Computed values

Compound & Symmetry & Case & Functional & Remark & Computed VBM–CBM gap [eV] & experiment \\
\hline
Al$_6$AsP$_2$Sb$_3$ & Cm, monoclinic & -1.6% uniaxial strain along [001] & optB88-vdW & - & 0.41 & - \\
strontium aluminum tantalate & P4/mmm, tetragonal & +1.5% biaxial strain in the (001) plane & r2SCAN & - & 1.41 & - \\
ordered RbTa$_{0.5}$Nb$_{0.5}$O$_3$ & Pmm2, orthorhombic & - & r2SCAN & - & 2.70 & - \\
ordered YTa$_{0.5}$Nb$_{0.5}$O$_4$ & C2, monoclinic & - & mBJ & - & 4.45 & - \\
GeBiSb$_3$Te$_7$ & P3m1, trigonal & - & rev-vdW-DF2 & - & 0.18 & - \\
GeSb2Te4 & - & sheet, -1% uniaxial strain in its plane, at right angles to a shortest lattice vector & LDA (VWN) & - & 0.28 & - \\
ordered InTe$_{0.5}$Se$_{0.5}$ & R3m, rhombohedral & - & PBE+D3(BJ) & doubtful: the gap is so narrow that the bands may be crossed or inverted & 0.03 & - \\
6H-BTO & - & -3% biaxial strain in the (0001) plane, other dimensions held & PBE & - & 1.93 & unstrained BaTiO3 (P4mm): band gap 3.2 eV \\
SnPt$_3$SSe$_7$ & P3m1, trigonal & - & HSE06 & - & 0.00 & - \\
GaScO$_3$ & R-3, rhombohedral & on the lattice of GaAlO3 & PBE & - & 4.79 & - \\
vanadium diselenide & - & free-standing 2D crystal, on the lattice of MoSe2 & HSE06 & - & 1.05 & - \\
MoReSe$_4$ & - & free-standing 2D crystal, +1.6% uniaxial strain in its plane, at right angles to a shortest lattice vector & PBEsol & - & 0.00 & - \\